Benchmark for Zr5Rh2In4 (Pbam)

Volume: calculated: r²SCAN 20.56 Å³/atom | measured: 20.23 Å³/atom (diffraction)